Simulation summary

At the PBEsol level, tetragonal GaO6Sr2V (P4/mmm) (fixed ScSr2VO6 cell) shows a density of states within about 0.2 eV of the Fermi energy of 0.092 states/eV per atom.

According to LDA, rhombohedral ClIO8Pt (R3) (remark: doubtful) has a harmonic mean of the directional hole effective masses of 4.367 mₑ.

At the PET-MAD-S 1.6 (machine-learned potential) level, TiMoC (P31m) shows a Hill-averaged shear modulus GH of 104.3 GPa, a Young's modulus E in the Hill approximation of 267.7 GPa, an elastic modulus C11 of 338.6 GPa, an elastic modulus C12 of 133.2 GPa, an elastic modulus C13 of 140.1 GPa and an elastic modulus C33 of 343.6 GPa.

At the HSEsol level, antiperovskite Co4N (fixed Mn4N cell) shows a largest on-site spin moment of 1.966 μ_B. In experiments on Co4N (Pm-3m), the ordered moment is 1.43 μB (film, for Co, 300 K, XMCD).

According to PBE, tetragonal O6Pb2SnZr (P4mm) (under 7.5 GPa pressure) (remark: doubtful: it includes the strain energy of another functional's geometry) has a H − H(Fm-3m) of -4.65 meV atom⁻¹.

At the revPBE level, a sheet of C (-2% uniaxial strain in its plane, at right angles to a shortest lattice vector) (remark: doubtful: the k-mesh, or the interpolation on it, may be too coarse; without LO-TO splitting) shows a maximum zone-center phonon frequency (no LO-TO splitting) of 1617 cm^-1.

At the MACE-MPA-0+D3(BJ) (machine-learned potential) level, cubic perovskite AlLaO3 ((001) biaxial strain, ε = +1.5%) shows a lowest q = 0 optical phonon frequency ν_opt (minus sign if imaginary) of 121.2 cm^-1.

According to SevenNet-0+D3(BJ) (machine-learned potential), rhombohedral double perovskite Ba2BiO6Ta ((0001) biaxial strain, ε = +0.8%) has an elastic strain energy of 1.329 meV atom⁻¹ and a mean in-plane stress σ∥ (positive = tensile) of 1.673 GPa.

According to LDA, tetragonal Mn2PtZn (P4mm) (remark: not the ground state) has a density of states within about 0.2 eV of the Fermi energy of 0.696 states/eV per atom, a mean magnitude of the group velocity on the Fermi surface of 2.686 10⁵ m/s, an electron spin polarization in an energy window around EF of 60.37 % and a largest on-site spin moment of 2.962 μ_B.

According to MACE-MPA-0 (machine-learned potential), hexagonal AuGeLu (P63mc) (under uniaxial strain of -0.5% in the [0001] direction) has an average volume per atom of 20.2 A^3/atom. In experiments on unstrained AuGeLu (P63mc), the volume is 19.68 Å³/atom (diffraction).

According to r2SCAN+D4, wurtzite InAs (P63mc) has an average volume per atom of 28.2 A^3/atom. In experiments on InAs (F-43m), the volume is 27.79 Å³/atom (diffraction).

According to BLYP, trigonal CoN2Sn (P3m1) has a density of states within about 0.2 eV of the Fermi energy of 0.477 states/eV per atom, a mean magnitude of the group velocity on the Fermi surface of 3.129 10⁵ m/s, an electron spin polarization in an energy window around EF of -20.05 % and a largest on-site spin moment of 1.751 μ_B.

According to PBE, β-AlNi (under uniaxial strain of +2.4% in the [001] direction) has an average volume per atom of 12.2 A^3/atom. In experiments on unstrained AlNi (Pm-3m), the volume is 11.96 Å³/atom (diffraction).

At the LDA level, a two-dimensional structure of SSe3Ti2 (in-plane uniaxial ε = +1.5%, ⊥ shortest lattice translation) (remark: doubtful) shows a density of states within about 0.2 eV of the Fermi energy of 0.238 states/eV per atom.

At the PBEsol level, Hg5Al3 (C2) shows a calculated Eg of 0.00 eV.

According to PBE+D3(BJ), rhombohedral In4S2SeTe (R3m) (strained +1.12% in shear between [1-100] and [0001]) has a calculated lowest direct bandgap of 0.241 eV.

At the r²SCAN level, Mg2CdZnO4 (Pm) shows an electron effective mass of 0.26 mₑ.

According to PBEsol, tetragonal Ge2Si (I-4m2) (+2% biaxial strain in (110), no Poisson relaxation) has a lowest q = 0 optical phonon frequency ν_opt (minus sign if imaginary) of 81.08 cm^-1.

According to SevenNet-0 (machine-learned potential), tetragonal CaLa2S4 (I-42d) ((001) biaxial strain, ε = +1%) has an average volume per atom of 23.8 A^3/atom.

According to PBEsol, monoclinic Ge4Si3Sn (Cm) (Cm configuration, 46% heteroatomic pairs) (remark: doubtful: it includes the strain energy of another functional's geometry) has a relative energy vs. the Cm ordering with 42% heteroatomic pairs of -6.445 meV atom⁻¹.

At the LAK level, hexagonal AgIn5Te3 (P-62m) shows a density of states within about 0.2 eV of the Fermi energy of 0.323 states/eV per atom.

According to PBE, rhombohedral Cu5Ge2 (R-3m) (-3.6% biaxial strain in (0001), no Poisson relaxation) has a mean nearest-neighbor separation of 2.427 Å, a minimum first-shell distance around Ge of 2.418 Å and a longest Ge–neighbour distance in the first coordination sphere of 2.851 Å.

At the PBE+D3(BJ) level, W2MoReS8 (Pmm2) shows a longest Re–neighbour distance in the first coordination sphere of 2.404 Å.

According to PBE, tetragonal AgOSSc (I-4m2) has an average volume per atom of 16.4 A^3/atom.

At the PBE level, monoclinic Ge2Si2TaTi (C2) shows a density of states within about 0.2 eV of the Fermi energy of 0.285 states/eV per atom.

According to PBE0@PBE, Ga4SbP3As2 (Cm) has a calculated Eg of 1.12 eV.

According to PBE, triclinic H4Na2NiO10Se2 (P-1) ((100) biaxial strain, ε = +2%) (remark: doubtful: the differences between the cells may be largely numerical noise or rounding) has an electron effective mass of 4.67 mₑ.

At the PBE level, orthorhombic AlGa4P5 (Imm2) ((010) biaxial strain, ε = -0.5%) (remark: doubtful) shows an electron effective mass of 0.34 mₑ.

According to PBE+D3(BJ), monoclinic I2NbO (C2) (under uniaxial strain of -3% in the [001] direction) has a lattice parameter a of 15.34 Å, a unit-cell parameter b of 3.896 Å, a c of 7.286 Å, a ρ_calc of 5.724 g/cm³, a mean nearest-neighbor separation of 2.334 Å and a minimum first-shell distance around Nb of 1.848 Å. Measurements on I2NbO (C2) find a = 15.113, b = 3.939, c = 7.528 Å (single crystal, 296 K, single-crystal X-ray diffraction, on the paper's own axes).

According to PET-OMAD-S (machine-learned potential), Ta5WN6 (Pmm2) has an average volume per atom of 10.5 A^3/atom.

According to PBEsol, a sheet of WSe2 (remark: doubtful) has an electron effective mass of 0.57 mₑ.

At the HSE06 level, GeSnS3Se (P3m1) (-3% biaxial strain in the (0001) plane) (remark: doubtful: the step to a band edge, which was taken from another method's bands, may not hold here) shows a calculated Eg of 0.21 eV.